Calculated properties

DFT-PBEsol gives rocksalt yttrium mononitride(001) surface in Fm-3m (12.1 Å film) a CBM depth below vacuum of 3.16 eV.
MS2 gives phosphorus incorporated on the germanium sublattice (site 3 of 3) in ordered Ge0.375Si0.625 in P3m1 (1 in 12) (remark: doubtful: it includes the strain energy of another functional's geometry) a substitution energy of 0.43 eV.
PET-OMat-S+D3(BJ) (machine-learned potential) gives ordered SnS1.4Se0.6 in P3m1 an E_form of -0.49 eV/atom.
HSE06@PBE predicts that AlGaO3(0001) surface in R-3 (4.4 Å film) has a theoretical smallest direct gap of 4.561 eV. Experiment gives AlGaO3 (alloy, R-3c) a band gap of 6.45 eV (film, XPS energy-loss onset).
DFT-PBE predicts that W2NbHfC3(11-20) surface in R3m (7.9 Å film) has a density of electronic states g(E) within roughly 0.2 eV on either side of the Fermi level of 0.527 states/eV per atom.
DFT-PBEsol gives the (100) facet of MgSb2O6 (magnesium antimonate) in P4_2/mnm (7.0 Å film) a CBM depth below vacuum of 6.33 eV.
DFT-PBEsol predicts that antimony incorporated on the selenium sublattice in La2O2Se (lanthanum oxyselenide) in P-3m1 (1 in 6) has a substitution energy of 3.53 eV.
DFT-r2SCAN gives tetragonal zirconium oxide(100) surface (7.2 Å film) an average nearest-neighbor distance of 2.020 angstrom, a separation of the film's two opposite outermost atomic planes of 5.678 angstrom and a minimum interatomic distance of 2.005 angstrom.
revPBE+D3(BJ) predicts that aluminum incorporated on the cadmium sublattice in ordered Cd0.5Zn0.5Te in R3m (14.3% Al) has a theoretical largest Eg near the Fermi energy of 1.069 eV and a theoretical energy of the lowest unoccupied state relative to the highest occupied state of 0.000 eV.
DFT-PBEsol gives ordered Al1.5In0.5PO5 in P1 an E_form of -2.55 eV/atom.
DFT-PBE gives B1 strontia(110) surface (3.6 Å film) a theoretical bandgap energy of 1.93 eV. In the lab, bulk SrO (Fm-3m) shows a band gap of 5.7 eV.
DFT-r2SCAN gives a neutral N vacancy (next to 3 Si) in GeSi5N8 in I-4 (28-atom cell) an average outward displacement of the defect's nearest neighbors of -0.041 angstrom and a largest host-atom relaxation distance of 0.165 angstrom.